- PbTiTe<sub>3</sub> in #160, 2D sheet, layer count 2: PBE mean density of states in a window of roughly ±0.2 eV centred on E<sub>F</sub> 0.537 states/eV per atom
- KSrCO<sub>3</sub>F(11-20) surface in #187, 5.2 Å slab: PBEsol computed minimum direct band gap 3.657 eV [expt.: bulk KSrCO3F (P-6m2): optical gap = 6.36 eV (single crystal, UV transmission cut-off wavelength)]
- MgScSe<sub>2</sub>I in #119, neutral iodine vacancy (V<sub>I</sub>), supercell of 25 atoms: LDA computed largest spacing between adjacent energy levels near the Fermi level 1.562 eV, computed gap between the highest occupied and lowest unoccupied levels 0.000 eV
- FePtNi in #156: WC mean density of states in a window of roughly ±0.4 eV centred on E<sub>F</sub> 0.965 states/eV per atom, DOS spin polarization near E<sub>F</sub> -48.26 %, largest local magnetic moment (spin contribution) 2.784 μB
- zinc-blende ZnSe in #216, neutral zinc vacancy (V<sub>Zn</sub>), 32-atom cell, Zn-rich growth conditions: PET-OMat-S+D3(BJ) (machine-learned potential) defect formation energy 3.14 eV
- TiSiO4 in Cmmm: HSE03 computed VBM–CBM gap 2.37 eV
- Ta2AsP in P-6m2, (11-20) surface, 10.0 Å film: PBEsol nearest-neighbor distance averaged over all atoms 2.503 angstrom, slab thickness between the outermost nuclei 8.815 angstrom, minimum nearest-neighbour distance 2.439 angstrom
- YGaO3 in R3c: r2SCAN formation enthalpy -2.96 eV/atom